r²SCAN gives Hf$_2$RePt (space group P4/mmm) (remark: doubtful: differences from other cells or methods may come from unequal k-meshes, smearings or other settings) a G$_H$ of 85.23 GPa, an aggregate Young's modulus Y (VRH) of 224.8 GPa, a C$_{11}$ of 338.5 GPa, a C$_{12}$ of 151.5 GPa, a C$_{13}$ of 139.8 GPa and a C$_{33}$ of 322.9 GPa.
PET-OMat-S (machine-learned potential) predicts that FePtSi (space group P6$_3$/mmc) (remark: without LO-TO splitting) has a highest-frequency Γ mode without LO–TO splitting of 317 cm-1.
HSE06 gives PdCo2PtGe2 (space group Amm2) (at 1.5 GPa) a near-Fermi-level density of states (DOS, window half-width ≈ 0.4 eV) of 0.272 states/eV per atom and a maximum local spin moment of 1.782 μB.
HSE06 gives ScU$_3$Cu$_8$Si$_8$ (space group I4mm) (+1.5% biaxial strain in the (001) plane) a near-Fermi-level density of states (DOS, window half-width ≈ 0.4 eV) of 0.270 states/eV per atom, a spin polarization near the Fermi level of 12.94 % and a maximum local spin moment of 2.020 μB.
Experimentally, CrSi2 (P6222) has a refractive index of 2.732 (at 619.9 nm, polycrystalline film). mBJ gives chromium disilicide (CrSi$_2$) (space group Fddd) (+3.38% shear strain between [010] and [100]) an onset of the high-absorption region (α ≥ 10/μm) of 0.914 eV, a reflectance R at λ = 589 nm of 50.13 %, a refractive index n (λ = 589 nm) of 4.357, an extinction coefficient κ (λ = 589 nm) of 2.499, a refractive index n (λ = 193 nm) of 2.372 and an extinction coefficient κ (λ = 193 nm) of 3.920.
HSE06 gives PbSiGe$_2$ (space group Pmm2) (-1.5% biaxial strain in the (001) plane) a cell volume per atom of 26 Å³/atom.
r²SCAN gives Si$_3$C$_4$ (space group C2/m) (on the lattice of Ge3C4) a computed electronic band gap of 1.4 eV.
r²SCAN gives YScMg6 (space group P4/mmm) a near-Fermi-level density of states (DOS, window half-width ≈ 0.2 eV) of 0.855 states/eV per atom.
In the lab, Cu2SiS3 (Cc) shows a band gap of 2.56 eV (powder). r2SCAN0 predicts that monoclinic Cu$_2$SiS$_3$ has a computed electronic band gap of 3.5 eV.
r²SCAN gives Zr$_4$Cu$_3$Ni$_5$Sn$_4$ (space group P-43m) (on the lattice of Zr4Ni5Ag3Sn4) a near-Fermi-level density of states (DOS, window half-width ≈ 0.4 eV) of 0.356 states/eV per atom.
r²SCAN predicts that GeCSn$_6$ (space group Cmm2) (remark: doubtful) has a near-Fermi-level density of states (DOS, window half-width ≈ 0.2 eV) of 0.234 states/eV per atom.
LDA predicts that MnIrPt$_6$ (space group I4/mmm) has a near-Fermi-level density of states (DOS, window half-width ≈ 0.4 eV) of 1.064 states/eV per atom and a maximum local spin moment of 3.890 μB.
r²SCAN gives Ga$_6$AlAsSb$_6$ (space group R3m) (+2% biaxial strain in the (0001) plane) an ε$_{zz}$ (z normal to the (0001) plane) of -0.901 %.
PBEsol predicts that hexagonal gadox (space group P-3m1) (+2.25% biaxial strain in the (11-20) plane) has a total magnetic moment per atom of 2.8 Bohr magnetons per atom.
HSE06 predicts that Mn$_2$Au$_4$Ni$_3$ (space group C2/m) has a total magnetic moment per atom of 1.3 Bohr magnetons per atom.
vdW-DF gives Mg$_3$HfIr$_8$ (space group P3m1) (remark: doubtful: it includes the strain energy of another functional's geometry) a ΔE$_f$ of -0.4 eV/atom.
PET-OMAD-S (machine-learned potential) gives Cd$_4$SnSe$_2$Te$_3$ (space group R3m) a lowest zone-center optical phonon frequency (negative if imaginary) of 31.57 cm-1.
WC predicts that Ba$_2$GaNbO$_6$ (space group Fm-3m) (remark: doubtful) has a m$_h$* (harmonic average over directions) of 1.250 mₑ.
TM predicts that ZrPt$_2$Se$_6$ (space group C2/m) (-2.4% biaxial strain in the (001) plane) (remark: doubtful) has a m$_h$* (harmonic average over directions) of 0.284 mₑ.
PBEsol predicts that CdBH$_5$ (space group C2/c) has a cell volume per atom of 10 Å³/atom.
HSE06 predicts that LaSiO (space group R-3m) has a cell volume per atom of 20 Å³/atom.
BEEF-vdW predicts that Co7Au (space group Fm-3m) has a near-Fermi-level density of states (DOS, window half-width ≈ 0.2 eV) of 1.293 states/eV per atom, a spin polarization near the Fermi level of -80.85 % and a maximum local spin moment of 1.752 μB.
Measurements on HgS (F-43m) find an optical gap of 0.54 eV (film, absorption edge from transmission and reflection). HSE06 predicts that beta-HgS (space group F-43m) has a computed electronic band gap of 0.4 eV.
PET-OMat-S (machine-learned potential) gives Pt2CoPdNi4Si4 (space group Amm2) a cell volume per atom of 12 Å³/atom.